Simulation summary

Formula  Symmetry  Method  Remark  Bulk-to-shear modulus ratio  P-wave velocity VP [km/s]  vt [km/s]  Mean acoustic wave velocity [km/s]  θD [K]  Minimum phonon thermal conductivity [W/(m·K)]  lab value
palladium ditelluride (PdTe2)  C2/m, #12  r2SCAN+rVV10  metallic, and in good metals electrons carry most of the heat  2.94  3.62  1.75  1.97  200  0.46  PdTe2 (layered transition metal dichalcogenide, P-3m1): Debye temperature 212 K (single crystal, calorimetric, relaxation calorimetry)
Sc2CrIrO8  Cmmm  r2SCAN  -  2.25  7.54  3.99  4.46  595  1.7  -
C5H8N2O5  P-1, #2  r2SCAN+rVV10  -  2.17  4.57  2.44  2.72  399  1.3  -
Ca5Se4S  Immm, #71  r2SCAN+rVV10  -  1.44  5.44  3.26  3.61  367  0.77  -
BiMgF6  P-31c  r2SCAN  -  1.37  3.61  2.20  2.43  300  0.77  -
Pd3Ca2O8  R-3m, #166  r2SCAN  -  2.72  6.05  3.00  3.37  428  1.2  -
CaB2O4  Pbcn  r2SCAN  -  2.05  7.16  3.89  4.34  581  1.7  -
Zn4CuNiLa2  Amm2, #38  r2SCAN  metallic, and in good metals electrons carry most of the heat  2.57  3.92  1.99  2.23  250  0.62  -